Calculated properties

## tetragonal BiClO (P4/nmm, no. 129)
PBE+D3(BJ) results
remark: without LO-TO splitting
ω_max(Γ): 466 cm^-1

## Os2Si2Th (I4/mmm, no. 139), -1.5% uniaxial strain parallel to [001]
SevenNet-0 (machine-learned potential) results
remark: without LO-TO splitting
ω_max(Γ): 352 cm^-1

## Zr2S3Se (P-6m2)
GFN1-xTB (tight binding) results
remark: doubtful: it relaxed to a cell whose proportions differ from the given one's by over 8%; without LO-TO splitting
ω_max(Γ): 335 cm^-1

## hexagonal close-packed Li, strained +5.4% in shear between [11-20] and [1-100]
PET-OMat-S (machine-learned potential) results
remark: without LO-TO splitting
ω_max(Γ): 320 cm^-1

## rock-salt NTi (Fm-3m, no. 225)
DFT (LDA) results
remark: without LO-TO splitting
ω_max(Γ): 554 cm^-1

## cubic Laves phase LaNi2, (111) biaxial strain, ε∥ = +1.5%, ε⊥ = 0
DFT-PBE results
remark: without LO-TO splitting
ω_max(Γ): 191 cm^-1

## HfO2 (P42/nmc)
DFT-r2SCAN results
remark: without LO-TO splitting
ω_max(Γ): 676 cm^-1
experiment: HfO2 (P21/c): highest zone-centre phonon 773 cm⁻¹ (Raman scattering)

## TaP (P-6m2), on the lattice of MoP
DFT-PBEsol results
remark: without LO-TO splitting
ω_max(Γ): 429 cm^-1
experiment: unstrained TaP (I41md): highest zone-centre phonon 411 cm⁻¹ (single crystal, Raman at room temperature)

## Al2AsSb (R3m), -4.5% uniaxial strain along [0001]
DFT-PBEsol results
remark: without LO-TO splitting
ω_max(Γ): 372 cm^-1

## S4SiTi (P-4m2, no. 115)
PBE+D3(BJ) results
remark: without LO-TO splitting
ω_max(Γ): 609 cm^-1

## Ge3Si5 (P-43m, no. 215)
PBE+D2 results
remark: without LO-TO splitting
ω_max(Γ): 479 cm^-1

## L10 FePt (P4/mmm), +1% biaxial strain in the (001) plane
MEAM (force field) results
remark: without LO-TO splitting
ω_max(Γ): 225 cm^-1

## Cu2NiSn (Pmmn, no. 59)
SevenNet-0 (machine-learned potential) results
remark: without LO-TO splitting
ω_max(Γ): 212 cm^-1

## AgYS2 (R-3m), on the lattice of NaYS2
DFT-PBEsol results
remark: without LO-TO splitting
ω_max(Γ): 254 cm^-1

## rock-salt CTa (Fm-3m, no. 225), under biaxial strain of -1% in the (001) plane
DFT-PBE results
remark: without LO-TO splitting
ω_max(Γ): 571 cm^-1

## β-Sn3N4 (P63/m)
MACE-MPA-0 (machine-learned potential) results
remark: without LO-TO splitting
ω_max(Γ): 705 cm^-1

## alpha-Li2O
PET-MAD-S 1.6 (machine-learned potential) results
remark: without LO-TO splitting
ω_max(Γ): 563 cm^-1
experiment: highest zone-centre phonon 520 cm⁻¹ (antifluorite, powder, Raman spectroscopy)

## t-O2Zr, under biaxial strain of -3.6% in the (001) plane
rigid-ion Morse (force field) results
remark: doubtful; without LO-TO splitting
ω_max(Γ): 825 cm^-1
experiment: unstrained O2Zr (tetragonal, P42/nmc): highest zone-centre phonon 648 cm⁻¹ (powder, Raman spectroscopy)

## wurtzite InN (P6_3mc, no. 186), strained +0.75% in shear between [11-20] and [0001]
r²SCAN+D3(BJ) results
remark: without LO-TO splitting
ω_max(Γ): 581 cm^-1
experiment: InN (F-43m): highest zone-centre phonon 457 cm⁻¹ (film, Raman scattering)

## Ba3P2SeZn (P4/mmm, no. 123)
MACE-MPA-0 (machine-learned potential) results
remark: without LO-TO splitting
ω_max(Γ): 416 cm^-1

## CoP2Zr (P4/nmm, no. 129)
SevenNet-0 (machine-learned potential) results
remark: without LO-TO splitting
ω_max(Γ): 373 cm^-1

## B32 InLi
DFT-PBEsol results
remark: without LO-TO splitting
ω_max(Γ): 282 cm^-1

## Ni3O6S (R3, no. 146)
PET-OMat-S (machine-learned potential) results
remark: without LO-TO splitting
ω_max(Γ): 704 cm^-1

## zinc-blende CdTe, under biaxial strain of -2.4% in the (001) plane
DFT-PBE results
remark: without LO-TO splitting
ω_max(Γ): 138 cm^-1
experiment: unstrained CdTe (F-43m): highest zone-centre phonon 141 cm⁻¹ (Raman scattering)